Calculated properties

orthorhombic ZnGeN2 [Pna21], +0.75% biaxial strain in the (001) plane
functional: PBEsol
theoretical band gap: 1.79 eV
observed: unstrained ZnGeN2 (orthorhombic, Pna21): band gap 3.3 eV (direct)

Y2SiS [I41/amd, #141]
functional: r2SCAN
remark: doubtful
resistivity at 300 K: 32.9 μΩ cm

HfAu2Cs2Se3S [P1, #1]
functional: OFR2
remark: doubtful
hole mass (harmonic mean over directions): 0.719 m_e

Ni2Fe3 [C2/m, #12]
functional: PET-OMat-S (machine-learned potential)
volume: 11.4 Å³ per atom

ordered BaSi0.5Ge0.5O3 [Fm-3m, #225]
functional: PBEsol
remark: doubtful: the gap is so narrow that the bands may be inverted
mean electron mass: 0.10 electron masses

PtMo2B2 [Immm, #71]
functional: r2SCAN
volume: 11.5 Å³ per atom

Mn3Nb2Si [R-3m, #166]
functional: MACE-MPA-0 (machine-learned potential)
shear modulus (Hill average): 73.61 GPa
Young's modulus (Hill average): 194.9 GPa
elastic constant C11: 301.3 GPa
elastic constant C12: 159.5 GPa
elastic constant C13: 111.2 GPa
elastic constant C33: 300.2 GPa

rocksaline MoMgN2, P = 12 GPa
functional: AM05
volume: 9.3 Å³ per atom
observed: MoMgN2 (P63/mmc) at ambient pressure: volume 9.68 Å³/atom (298 K, diffraction)

ordered Cs0.5Rb0.5MgBi [P4mm, #99]
functional: HISS+SOC
theoretical band gap: 0.48 eV

Cu2YSi [P63/mmc, #194]
functional: OFR2
energy of formation: -0.46 eV per atom

Al4In2Ag3Li3Se12 [I-4, #82]
functional: mBEEF
remark: doubtful: it includes the strain energy of another functional's geometry
energy of formation: -0.90 eV per atom

ordered ZnS0.5Te0.5 [R3m, #160]
functional: PBE0-1/3
theoretical smallest direct gap: 2.468 eV

RhAsSe [P213, #198], (111) in-plane biaxial strain of +1.5%
functional: PBEsol
remark: without LO-TO splitting
top optical phonon: 271 cm⁻¹

B1 magnesium telluride, P = 1 GPa
functional: PBEsol
mean electronic relative permittivity: 9.100
mean lattice thermal conductivity at 300 K: 6.661 W/(m K)
mean lattice thermal conductivity at 300 K with a single isotope of each element: 6.821 W/(m K)
long-wavelength refractive index (mean over directions): 3.017
birefringence (extraordinary less ordinary index): 0.000

Pt7PdSi4 [I-42m, #121]
functional: PBEsol+DMFT
largest lasting moment of a d shell in the paramagnet: 0.021 μB
largest instantaneous moment of a d shell: 0.747 μB
mass enhancement of the quasiparticles: 1.003

YCo2Ge2 [I4/mmm], +3% biaxial strain in the (001) plane
functional: r2SCAN
lattice constant a: 4.041 Å
lattice constant c: 9.815 Å
density: 7.296 g/cm³
mean distance to the nearest neighbour: 2.494 Å
shortest distance from Ge to its first shell of neighbours: 2.335 Å
longest distance from Ge to its first shell of neighbours: 2.566 Å
observed: unstrained YCo2Ge2 (ThCr2Si2-type tetragonal, I4/mmm): a = 3.97, c = 10.06 Å (300 K, powder x-ray diffraction)

Mg2Zn3Al [R-3m]
functional: HSE06
lowest optical phonon at the zone centre (negative if imaginary): 71.57 cm⁻¹

Ni2ZrSi2 [I4/mmm, #139]
functional: HISS
volume: 13.3 Å³ per atom
observed: volume 13.61 Å³/atom (diffraction)

WPt2In [P4/mmm]
functional: LDA
remark: doubtful
mean Fermi velocity: 4.130 10⁵ m/s

ordered GeS1.5Se0.5 [Pm, #6], +2% biaxial strain in (100), no Poisson relaxation
functional: r2SCAN+rVV10
lowest optical phonon at the zone centre (negative if imaginary): 99.01 cm⁻¹

HgZnCd4Se6 [P1, #1]
functional: r2SCAN
volume: 27.8 Å³ per atom

In6Ir [P4/mmm, #123], (110) in-plane biaxial strain of +3%
functional: PET-MAD-S 1.6 (machine-learned potential)
energy relative to the unstrained cell: 8.472 meV/atom
mean in-plane stress, positive in tension: 1.722 GPa

MgO2 (magnesium peroxide) [Pa-3, #205], -4.5% biaxial strain in (001), no Poisson relaxation
functional: HISS
lowest optical phonon at the zone centre (negative if imaginary): 220.0 cm⁻¹

Sn5GeSi3C [Cm, #8]
functional: PBEsol
energy of formation: 0.32 eV per atom

CdInLa2 [P4/mmm, #123]
functional: HISS
volume: 31.1 Å³ per atom

Sc2GeO5 [Cmc21], on the lattice of Sc2SiO5
functional: PBEsol
lowest optical phonon at the zone centre (negative if imaginary): 69.23 cm⁻¹

TiTa2Mo5 [I4/mmm]
functional: LDA
remark: doubtful: the average over energy may be far from the value at the Fermi level itself, and can even change the other way
density of states within about 0.2 eV of the Fermi level: 0.762 states/eV per atom

AlYCd [P63/mmc, #194]
functional: PBEsol
volume: 22.1 Å³ per atom

Ni3Ru [I4/mmm, #139]
functional: PET-OMat-S (machine-learned potential)
elastic constant C44: 135.4 GPa
Poisson's ratio (Hill average): 0.293
longitudinal speed of sound in a polycrystal: 5.686 km/s
transverse speed of sound in a polycrystal: 3.074 km/s
elastic Debye temperature: 452.3 K

C15 NbCr2 [Fd-3m], +1% biaxial strain in the (001) plane
functional: HISS
lowest optical phonon at the zone centre (negative if imaginary): 180.6 cm⁻¹

FeRhF6 [R-3]
functional: BLYP
net moment: 0.62 μB per atom

Fr2AsIBr4 [I4mm]
functional: r2SCAN
density: 4.580 g/cm³
mean distance to the nearest neighbour: 2.956 Å
lattice constant a: 8.334 Å
lattice constant c: 10.10 Å
mean distance from the As site to its 5 nearest neighbours: 2.656 Å